First-principles data

Calculations on marcasite lithium superoxide (Pnnm) with r2SCANh yield an atomic volume of 9.0 Å³ per atom. When it is measured, the volume is 9.61 Å³/atom (diffraction).
With r²SCAN, we obtain for RbLiO (Pnma) a surface energy weighted by Wulff facet area fractions of 0.41 J/m^2, an area fraction of the dominant facet family in the Wulff shape of 28 %, a flatness of the minimum-surface-energy crystal shape of 1.48, a degree of elongation of the equilibrium particle shape of 1.13, a degree of sphericity of the equilibrium crystal habit of 0.91 and a formation energy at a particle size of 5 nm of -1.464 eV/atom.
With r²SCAN, we obtain for hexagonal In₂Nb₅N₆ (P6̄m2) a largest site-resolved magnetic moment of 0.23 Bohr magnetons, a μ_0M of 0.00 T, an absolute value of the spin polarization at E_F of 0.00 % and a FM stabilisation energy against the most favourable competing order of -5 meV per magnetic atom.
With r2SCAN+rVV10, we obtain for orthorhombic Na₇O₃(OH) (Cmc2₁) a density of 2.36 g/cm³, a decomposition energy ΔE_d (compound minus competing phases) of 22 meV atom⁻¹ and a cohesive energy of 3.19 eV/atom.
Calculations on tetragonal La₄Cu₄O₄SeS₃ (P4mm) with HSE06 yield a calculated energy gap of 2.85 eV.
Calculations on tetragonal zirconium dihydride with r²SCAN yield an E_f of -0.63 eV/atom. In experiments on it, the formation enthalpy is -166 kJ/mol (at 298 K, by solution calorimetry).
With r2SCAN+U, we obtain for tetragonal CuB₂O₄ (copper metaborate) (I4̄2d) a bulk modulus B of 190 GPa.
Calculations on the (111) surface of SnGe3 (P-4m2) with r²SCAN yield a surface energy σ of 0.93 J/m^2.